Simulation summary

Calculations on rhombohedral Ti3VCrN5 [R3m] (+2% biaxial strain in the (0001) plane) with r2SCAN meta-GGA (remark: doubtful) yield an energy relative to the unstrained cell of 12.59 meV/atom and a mean in-plane stress, positive in tension of 10.61 GPa.
Calculations on monoclinic Cu2PbSeS2 [Cc] with DFT (PBEsol) yield an elastic Debye temperature of 207.8 K.
Calculations on wurtzite SiGe with GW (G0W0@PBE) yield a calculated smallest direct gap of 0.905 eV.
Calculations on monoclinic CaCuO2 [P21/m] (at 6 GPa) with HSE06 hybrid DFT yield a calculated band gap of 0.00 eV. Experimentally, CaCuO2 (P4/mmm) at ambient pressure has a band gap of 1.5 eV.
With HSE06 hybrid DFT, we obtain for orthorhombic Ba3Cu [Cmmm] an energy of formation of 0.06 eV/atom.
Calculations on monoclinic WAlO4 [P21/c] with r2SCAN meta-GGA yield a density of 7.497 g/cm³, a mean distance to the nearest neighbour of 1.911 Å, a lattice constant a of 5.389 Å, a lattice constant b of 4.529 Å, a lattice constant c of 5.484 Å and a β of the conventional cell of 114.5 °. In the lab, WAlO4 (C2/m) shows a density of 7.69 g/cm³ (single crystal).
Calculations on Sr2PdPt5Al4 [Cmmm] with r2SCAN meta-GGA yield a calculated band gap of 0.00 eV.
Calculations on tetragonal Sr2Pd3ZnGe4 [P-4m2] with SevenNet-l3i5 (machine-learned potential) yield an elastic constant C44 of 22.14 GPa, a Poisson's ratio (Hill average) of 0.393, a longitudinal speed of sound in a polycrystal of 3.770 km/s, a transverse speed of sound in a polycrystal of 1.582 km/s and an elastic Debye temperature of 194.7 K.
Calculations on rhombohedral UCdO4 [R-3m] with r2SCAN meta-GGA yield a volume of 12.6 Å³/atom. Experiment gives UCdO4 (Cmmm) a volume of 14.09 Å³/atom (diffraction).
Calculations on VRe [R-3m] with DFT-LDA (remark: doubtful: it includes the strain energy of another functional's geometry) yield an energy of formation of 0.07 eV/atom.
With r2SCAN meta-GGA, we obtain for tetragonal GdAgOS [P4/nmm] a mean electron mass of 0.30 m_e.
Calculations on monoclinic antimony tetroxide [C2/c] (on the lattice of BiO2) with DFT (PBEsol) yield a static permittivity of 28.3. Experimentally, unstrained SbO2 (cervantite, Pna21) has a static permittivity of 10.1 (at 1.75-2 MHz).
With PBEsol+DMFT, we obtain for orthorhombic Mn5Co6Si [Immm] a largest lasting moment of a d shell in the paramagnet of 3.325 μB and a largest instantaneous moment of a d shell of 3.533 μB.
With DFT-LDA, we obtain for orthorhombic Ir2Sn [Pnma] a volume of 15.7 Å³/atom.
With r2SCAN meta-GGA, we obtain for cubic Rb3CoH6 [Fm-3m] (+2.4% biaxial strain in the (111) plane) a volume of 15.8 Å³/atom.
With WC, we obtain for perovskite-type LaRh3B a bulk modulus of 184 GPa.
With DFT-LDA, we obtain for orthorhombic InAl3P3Sb [Pmm2] (remark: doubtful) a hole mass (harmonic mean over directions) of 0.241 m_e.
With r2SCAN meta-GGA, we obtain for cubic ZrMnCoSn [F-43m] a volume of 15.1 Å³/atom.
With DFT (PBEsol), we obtain for orthorhombic InAl7N2P6 [Pmm2] (-2.4% uniaxial strain along [010]) an energy relative to the unstrained cell of 4.564 meV/atom and a uniaxial stress, positive in tension of -3.390 GPa.
With HSE06 hybrid DFT, we obtain for tetragonal TaMnPd6 [P4/mmm] a net moment of 0.60 μB/atom.
With optB88-vdW, we obtain for tetragonal FeTl2 [I41/amd] (remark: doubtful: it includes the strain energy of another functional's geometry) an energy of formation of 0.63 eV/atom.
With PET-OMat-S (machine-learned potential), we obtain for tetragonal Co4Pt5In [P4/mmm] an energy of formation of -0.09 eV/atom.
With HSE06 hybrid DFT, we obtain for SrCaPb2S4 [Imma] a calculated smallest direct gap of 2.841 eV.
Calculations on Ba4PTe2Br [I4/mmm] with WC yield a volume of 39.4 Å³/atom.
With r2SCAN meta-GGA, we obtain for tetragonal Mg4S2SeTe [I-42m] a density of 2.945 g/cm³, a mean distance to the nearest neighbour of 2.528 Å, a lattice constant a of 5.941 Å, a lattice constant c of 11.76 Å and a mean distance from the Mg site to its 4 nearest neighbours of 2.568 Å.
Calculations on TaGa2O4 [Imma] with DFT (PBEsol) yield an energy of formation of -1.76 eV/atom.
With SevenNet-0 (machine-learned potential), we obtain for Ga4NbO8 [C2/m] a bulk modulus of 131 GPa.
With DFT (PBEsol), we obtain for cubic FeZn6 [Fm-3m] (+3% biaxial strain in the (111) plane) a net moment of 0.17 μB/atom.
With MS2, we obtain for hexagonal SrCd3Ga2 [P6/mmm] an energy of formation of -0.20 eV/atom.
With DFT (PBEsol), we obtain for trigonal bismuth sulfide [P31c] (-1.6% biaxial strain in the (0001) plane) a hole mass (harmonic mean over directions) of 0.449 m_e, an energy relative to the unstrained cell of 3.005 meV/atom and a mean in-plane stress, positive in tension of -1.223 GPa.
Calculations on orthorhombic B4NP2Sb [Pmm2] with PET-MAD-S 1.6 (machine-learned potential) yield a lowest optical phonon at the zone centre (negative if imaginary) of -247.2 cm⁻¹.
Calculations on hexagonal Te2Se [P63mc] (+3% uniaxial strain along [0001]) with r2SCAN+D3(BJ) (remark: doubtful) yield a hole mass (harmonic mean over directions) of 0.364 m_e.